First-principles data

Compound	Symmetry	Case	Theory	Remark	Result	experiment
trigonal ordered LiNbSe0.5Te1.5	P3m1, trigonal	at 4 GPa	HSE	-	calculated smallest valence-to-conduction band gap at the same k-point 1.230 eV	-
monoclinic InGaAlSb3	Cm, monoclinic	uniaxial strain ε = -1.5% along [001]	GW (G0W0 from r2SCAN)	doubtful: the k-mesh, or the interpolation on it, may be too coarse	calculated smallest valence-to-conduction band gap at the same k-point 1.139 eV	-
tetragonal BaPbCl4	P4/mmm, tetragonal	-	AM05	-	calculated smallest valence-to-conduction band gap at the same k-point 3.537 eV	-
orthorhombic SnSc2Se2Te2	Imm2, orthorhombic	-	HSE	-	calculated smallest valence-to-conduction band gap at the same k-point 1.250 eV	-
monoclinic CdBi2O6	C2, monoclinic	with the lattice vectors of ZnBi2O6	HSE	-	calculated smallest valence-to-conduction band gap at the same k-point 0.694 eV	-
orthorhombic Cs2AuBi	Cmcm, orthorhombic	under biaxial strain of +3% in the (001) plane	GLLB-SC	-	calculated smallest valence-to-conduction band gap at the same k-point 2.138 eV	-
trigonal CsHgScF6	P312, trigonal	with the lattice vectors of CsHgGaF6	GGA-PBEsol	-	calculated smallest valence-to-conduction band gap at the same k-point 3.387 eV	-
SnPb2Si13	P-42m	+2.4% biaxial strain in the (001) plane	M06-SX	-	calculated smallest valence-to-conduction band gap at the same k-point 0.296 eV	-
orthorhombic PbHg2Zn3Se6	Pmm2, orthorhombic	-	HSE	-	calculated smallest valence-to-conduction band gap at the same k-point 1.360 eV; median optical transition energy 5.170 eV	-
wurtzite BP	-	+4.5% shear deformation between [1-100] and [11-20]	PBE0-1/3	-	calculated smallest valence-to-conduction band gap at the same k-point 4.287 eV; energy relative to the unstrained structure 13.99 meV atom⁻¹; shearing stress (τ) 8.691 GPa	BP (F-43m): smallest direct gap 4.25 eV (film, photo- and electroreflectance)
ReO3-type WO3	-	+1.5% shear deformation between [110] and [001]	MS0	-	calculated smallest valence-to-conduction band gap at the same k-point 1.843 eV	unstrained WO3 (P21/c): smallest direct gap 3.5 eV (direct optical gap, photoelectrochemical)
monoclinic C6H9N3S2	P2_1, monoclinic	under biaxial strain of -2.4% in the (001) plane	HSE12	-	calculated smallest valence-to-conduction band gap at the same k-point 3.134 eV; harmonic average of the effective mass of holes over crystal directions 2.604 m0	-
triclinic C16H22O8	P-1, triclinic	at 2 GPa	r²SCAN	-	calculated smallest valence-to-conduction band gap at the same k-point 2.846 eV	-
monoclinic GaBr2	C2/m, monoclinic	at 1.5 GPa	evGW0@PBEsol	-	calculated smallest valence-to-conduction band gap at the same k-point 4.305 eV; median optical transition energy 8.780 eV	-
tetragonal KLaSn2O6	I-42m, tetragonal	-	r2SCAN+rVV10	-	calculated smallest valence-to-conduction band gap at the same k-point 2.411 eV	-
Hg3Zn2Se2Te3	Imm2	-	HSE	-	calculated smallest valence-to-conduction band gap at the same k-point 0.339 eV	-